Computed values

3R-YCuO2, (11-20) in-plane biaxial strain of +2% by WC → ΔE vs. the undeformed cell 9.838 meV per atom, mean in-plane stress σ∥ (positive = tensile) 5.143 GPa
W4Nb7Mo (I4/mmm), on the lattice of Ta4Nb7Mo by DFT (PBEsol) → min. optical phonon freq. at Γ (imag. as negative) 63.91 cm⁻¹
SrCa5O6 (C2/m, #12), -1.5% (001) biaxial strain, out-of-plane dimension fixed by DFT (PBEsol) → ΔE vs. the undeformed cell 5.510 meV per atom, mean in-plane stress σ∥ (positive = tensile) -4.312 GPa
Ba2CoAuN (P4/mmm, #123) by HLE17 → calculated bandgap 0.00 eV
W2TaMo3 (P4mm), on the lattice of Ti2TaMo3 by DFT (PBEsol) → mean nearest-neighbour (NN) spacing 2.726 Å, mean distance d_avg of the 14 nearest atoms from the W site 2.918 Å
GeSi5N8 (F-43m, #216), uniaxial strain ε = -0.8% along [111] by DFT (PBEsol) → min. optical phonon freq. at Γ (imag. as negative) 283.4 cm⁻¹, Tr(κL)/3 at 300 K 84.95 W/m·K, phonon thermal conductivity perpendicular to the c-axis at 300 K 84.27 W/m·K, κL along the c axis at 300 K 86.33 W/m·K, lattice thermal conductivity (κxx + κyy + κzz)/3 at 300 K with one isotope per element 90.83 W/m·K
SiH3Br (Cmc21), at 4 GPa by rVV10 → mean atomic volume 13.6 Å3/atom
LaPtSn2Si (I4mm, #107) by LDA+U → mean atomic volume 22.0 Å3/atom
SrCaSb4 (P-1, #2), (001) in-plane biaxial strain of +1% by DFT (r2SCAN) → mean atomic volume 31.4 Å3/atom
GaAl3N2P2 (Pm, #6), [001] axis strained by +4.5%, remaining dimensions unchanged by DFT (r2SCAN) → mean nearest-neighbour (NN) spacing 2.059 Å, shortest center-to-vertex distance in the P coordination polyhedron 2.307 Å, maximum distance from P to its first-shell neighbors 2.448 Å
Sr2SnI6 (C2/m, #12) by HSE06+D3(BJ) → B0 16 GPa
TaRh (P21/m, #11) by DFT (PBEsol) → min. optical phonon freq. at Γ (imag. as negative) 76.01 cm⁻¹, electron-phonon coupling parameter 0.524, mean free path of electrons at 300 K 5.611 nm
MoRu2Ni (P4/mmm, #123) by DFT (PBEsol) → min. optical phonon freq. at Γ (imag. as negative) 122.0 cm⁻¹
SrTiIrIn (F-43m) by DFT (PBEsol) (remark: doubtful) → total (electronic + ionic) dielectric constant 62.2
3R-gallium(II) selenide by PET-MAD-S 1.6+D3(BJ) (machine-learned potential) → mean atomic volume 24.4 Å3/atom; vs expt.: GaSe (P63/mmc): volume = 24.13 Å³/atom (diffraction)
CsRb3TeSe (I212121) by DFT (PBEsol) → conduction-band effective mass 0.31 m_e
La3As2P (P-3m1, #164) by hybrid DFT (HSE06) (remark: without LO-TO splitting) → maximum zone-center phonon frequency (no LO-TO splitting) 254 cm⁻¹
CaZn3O4 (P-43m, #215) by HLE17 → calculated bandgap 3.01 eV
KRb2Cu3AsP (R3m, #160) by hybrid DFT (HSE06) → mean atomic volume 26.8 Å3/atom
K2TeS3 (potassium thiotellurite) (Cc, #9), same cell size and shape as Ag2TeS3 by hybrid DFT (HSE06) → calculated bandgap 1.67 eV
YRuGe3 (I4mm, #107) by PET-MAD-S 1.6 (machine-learned potential) → elastic stiffness c44 32.85 GPa, isotropic Poisson ratio (VRH) 0.357, longitudinal sound velocity vl (polycrystalline) 4.459 km s⁻¹, transverse sound velocity vt of the polycrystalline aggregate 2.104 km s⁻¹, θD from the mean sound velocity 264.7 K
CaHSCl (P63mc, #186) by DD-r2SCANH → calculated direct gap Eg,dir 6.999 eV
Ba2AuN (R-3m, #166) by DFT (PBEsol) → formation energy per atom -0.55 eV/atom
Cs2TiBr5I (I4mm, #107), (110) in-plane biaxial strain of +1% by DFT (PBEsol) → calculated direct gap Eg,dir 1.141 eV
BaMg2Bi2 (I4/mmm) by PET-MAD-S 1.6 (machine-learned potential) → mean atomic volume 32.6 Å3/atom; vs expt.: BaMg2Bi2 (P-3m1): volume = 33.63 Å³/atom (diffraction)
K2MgGeTe4 (I-42m, #121), same cell size and shape as K2MgSnTe4 by hybrid DFT (HSE06) (remark: without LO-TO splitting) → maximum zone-center phonon frequency (no LO-TO splitting) 259 cm⁻¹
Mg3CdZn2S6 (P3m1, #156) by DFT (r2SCAN) → min. optical phonon freq. at Γ (imag. as negative) 35.70 cm⁻¹, Tr(κL)/3 at 300 K 9.824 W/m·K, phonon thermal conductivity perpendicular to the c-axis at 300 K 12.32 W/m·K, lattice thermal conductivity (κxx + κyy + κzz)/3 at 300 K with one isotope per element 10.24 W/m·K
BaRh2GaAs (I4mm, #107) by DFT (r2SCAN) → min. optical phonon freq. at Γ (imag. as negative) 88.42 cm⁻¹
GaP (gallium(III) phosphide) (Cmc21, #36) by DFT (r2SCAN) → mean atomic volume 20.2 Å3/atom; vs expt.: GaP (F-43m): volume = 20.24 Å³/atom (diffraction)
TaTi2Mo3 (P4/mmm, #123) by DFT (PBEsol) → mean atomic volume 15.7 Å3/atom
Y2LuGaN (P4/mmm) by DFT (PBEsol) → electronic DOS in a window of about ±0.2 eV centered on the Fermi energy 0.358 states/eV per atom, Hill shear modulus 73.23 GPa, Young's modulus (Voigt–Reuss–Hill average) 176.5 GPa, elastic stiffness c11 216.0 GPa, elastic stiffness c12 35.74 GPa, elastic stiffness c13 44.13 GPa
GaAl2PAs2 (I-4m2, #119), uniaxial strain ε = -2% along [001] by DFT (r2SCAN) → average lateral strain 0.650 %